First-principles data

Compound & Space group & Case & Theory & Remark & Result & experiment \\
\hline
Mg4Ag3Al & P4/mmm & - & PBEsol & - & density of states within about 0.4 eV of the Fermi energy 0.302 states/eV per atom & - \\
LiOsF6 & R-3 & - & r²SCAN & - & highest spin magnetic moment among all atomic sites 1.675 μB & - \\
La2InGa & P4/mmm & - & PET-OMat-S (machine-learned potential) & - & stiffness matrix element C44 33.85 GPa; Poisson's ratio (Voigt–Reuss–Hill average) 0.322; polycrystalline P-wave velocity 3.357 km s⁻¹; polycrystalline transverse sound velocity 1.720 km s⁻¹; ΘD (elastic) 186.8 K & - \\
BaCu3O4 & Cmmm & As_{Cu} center (site 2 of 2), substitution level 1/12 & optPBE-vdW & doubtful: it includes the strain energy of another functional's geometry & energy of substitution -0.8 eV & - \\
In4Al4As5Sb3 & Cm & - & HSE06 & doubtful: it includes the strain energy of another functional's geometry & heat of formation -0.4 eV per atom & - \\
PuOBr & P4/nmm & (100)-oriented surface, d_slab = 6.1 Å & PBEsol & - & net spin moment 1.7 μB/atom & - \\
W5AlN6 & P3m1 & neutral W vacancy (site 1 of 5), 48-atom cell, from the pure elements & r²SCAN & - & defect formation enthalpy ΔHf 1.4 eV & - \\
Mg7YZn5 & Cm & neutral Zn_{Mg} center (next to 7 Mg, 1 Y and 6 Zn), cell size N_atoms = 26 & r2SCAN-L & - & density of states within about 0.4 eV of the Fermi energy 0.326 states/eV per atom & - \\
GaAl4P4As & I-4 & Te_{P} center, substitution level 1/16 & r²SCAN & - & energy of substitution 1.8 eV & - \\
Co2Pt5Ni3 & C2/m & (100)-oriented surface, d_slab = 8.1 Å & EAM (force field) & - & E_surf 2.7 J/m^2 & - \\
Mg3La2Pd2 & C2/m & - & PBEsol & without LO-TO splitting & highest optical phonon frequency at Γ 260 cm⁻¹ & - \\
Hf4ZrC2N3 & C2/m & - & r²SCAN & - & heat of formation -1.6 eV per atom & - \\
Ba2CuP2O8 & C2/m & (001)-oriented surface, d_slab = 19.8 Å & HISS & not the ground state & E_vac − E_CBM 2.7 eV & - \\
Gd3InO6 & R-3 & Sn substituting for In (site 2 of 2), 1 in 4 & r²SCAN & - & energy of substitution 1.7 eV & - \\
NbPdSi & Pnma & (110)-oriented surface, d_slab = 4.9 Å & PET-OMAD-S (machine-learned potential) & - & E_surf 2.3 J/m^2 & - \\
NbMoO4 & I-4m2 & neutral O vacancy (next to 2 Mo and 1 Nb), 30-atom cell & SOGGA11 & - & density of states within about 0.4 eV of the Fermi energy 0.301 states/eV per atom & - \\
AuGaSe2 & Pna21 & (100) surface, 10.1 Å film & LDA & - & E_vac − E_CBM 4.9 eV & - \\
BaZnP2O7 & P-1 & Rb_{Ba} center, substitution level 1/4 & HISS & doubtful: the cell isn't fully relaxed & calculated widest gap in the density of states around EF 5.121 eV; calculated highest occupied to lowest unoccupied eigenvalue gap 2.255 eV; total spin magnetic moment of the cell 1 μB; highest spin magnetic moment among all atomic sites 0.673 μB & - \\
VNbO4 & P2/c & (001)-oriented surface, d_slab = 10.0 Å & r²SCAN & - & highest spin magnetic moment among all atomic sites 1.580 μB & - \\
CsRbHgF6 & P3m1 & - & r2SCAN+D4 & - & density of states within about 0.4 eV of the Fermi energy 0.602 states/eV per atom & - \\
Cu2Cr3SbSe8 & R-3m & neutral V_{Se} center (next to 3 Cr and 1 Cu), cell size N_atoms = 28 & r2SCAN+rVV10 & - & density of states within about 0.4 eV of the Fermi energy 0.210 states/eV per atom; spin polarization near the Fermi level 21.38 %; total spin magnetic moment of the cell 17.71 μB; highest spin magnetic moment among all atomic sites 3.211 μB & - \\
GaSe & P-6m2 & Pt_{Se} center (site 2 of 2), x_Pt = 6.25% & TASK & - & calculated widest gap in the density of states around EF 1.277 eV; calculated highest occupied to lowest unoccupied eigenvalue gap 1.277 eV & undoped GaSe (P-6m2): band gap 2.0 eV (300 K) \\
SrIn2Bi & Pmmn & (001)-oriented surface, d_slab = 15.2 Å & rev-vdW-DF2 & - & vacuum work function 3.5 eV & - \\
BaPdSbO6 & P312 & neutral Pd_{i} center, cell size N_atoms = 27 & BLYP & - & density of states within about 0.4 eV of the Fermi energy 0.109 states/eV per atom & - \\
Ni4CuAl5 & P4/mmm & (101)-oriented surface, d_slab = 8.5 Å & HSE06 & - & vacuum work function 4.4 eV & - \\
SrPd3Si & P4/nmm & neutral V_{Pd} center (9-fold site), 40-atom host supercell, chemical potentials taken from the elemental phases & r²SCAN & - & defect formation enthalpy ΔHf 1.3 eV & - \\
Sr2ScBiO6 & R-3 & - & PBEsol & - & calculated minimum vertical band gap 2.210 eV & - \\
CaLa2CoBi & P2/m & Ba substituting for La, 1 in 12 & MACE-MPA-0 (machine-learned potential) & - & energy of substitution 0.7 eV & - \\
Al2CO & I-42d & (110)-oriented surface, d_slab = 6.2 Å & SevenNet-l3i5+D3(BJ) (machine-learned potential) & - & E_surf 2.1 J/m^2 & - \\
Cu2Hg4Al2Te3Se5 & Pm & - & PBEsol & - & calculated VBM–CBM gap 0.0 eV & - \\
MgZnO2 & P3m1 & - & HSE06 & - & calculated VBM–CBM gap 3.5 eV & Mg0.5Zn0.5O (alloy): band gap 4.5 eV (film) \\
Ga4Al2N5P & Cm & neutral V_{Ga} center (site 3 of 4), cell size N_atoms = 36 & PBEsol & - & highest spin magnetic moment among all atomic sites 0.248 μB & - \\